First-principles data

Rb4ZnSbCl3 (space group Pmn21); HSE; V/N: 37 Å^3/atom
K₂PtI₆ (potassium hexaiodoplatinate) (space group #87); r2SCAN+rVV10; V/N: 37 Å^3/atom; vs expt.: K2PtI6 (P4/mnc): volume 37.90 Å³/atom (diffraction)
ReSc₂C₂ (space group #12); r2SCAN+rVV10; V/N: 14 Å^3/atom
Ru₂CsB₂ (space group #139); r²SCAN; V/N: 21 Å^3/atom
CoNbSi (space group #62); r²SCAN; V/N: 13 Å^3/atom
TiSiTe (space group #129); r²SCAN; V/N: 21 Å^3/atom
CsHI2Cl2 (space group Cm); vdW-DF-cx; V/N: 34 Å^3/atom
Li₂CaGeO₄ (lithium calcium germanate) (space group #121); r²SCAN; V/N: 11 Å^3/atom; vs expt.: volume 10.89 Å³/atom (diffraction)
KF₃ (space group #166); r²SCAN; V/N: 15 Å^3/atom
BiAlTh₂ (space group #225); r²SCAN; V/N: 29 Å^3/atom
CaPtGe (space group P63/mmc); GGA-PBEsol; V/N: 20 Å^3/atom; vs expt.: CaPtGe (Pnma): volume 19.59 Å³/atom (diffraction)
BeOHF (space group #9); GGA-PBEsol; V/N: 9 Å^3/atom
Mg2CoH5 (space group I4mm); r²SCAN; V/N: 8 Å^3/atom
RbBF₄ (rubidium tetrafluoroborate) (space group #141); r2SCAN+rVV10; V/N: 14 Å^3/atom; vs expt.: RbBF4 (Pnma): volume 15.61 Å³/atom (diffraction)
HCl (hydrogen chloride) (space group #176); r2SCAN+D4; V/N: 20 Å^3/atom; vs expt.: HCl (Cmc21): volume 19.77 Å³/atom (diffraction)
CaNaP (space group #62); r2SCAN+rVV10; V/N: 24 Å^3/atom
InAu₃ (space group #59); r²SCAN; V/N: 18 Å^3/atom; vs expt.: volume 17.98 Å³/atom (diffraction)
AuBa₂ (space group #166); r2SCAN+rVV10; V/N: 48 Å^3/atom
PtRb₂ICl₃ (space group #38); r2SCAN+rVV10; V/N: 33 Å^3/atom
Ti₂CaBaO₆ (space group #26); r2SCAN+rVV10; V/N: 12 Å^3/atom
AlBeBaI₇ (space group #1); r²SCAN; V/N: 44 Å^3/atom
CuZn5 (space group Cmmm); r²SCAN; V/N: 14 Å^3/atom
LaSeF (lanthanum fluoride selenide) (space group #194); r2SCAN+rVV10; V/N: 21 Å^3/atom
RbGe₃As₃ (space group #62); r2SCAN+rVV10; V/N: 26 Å^3/atom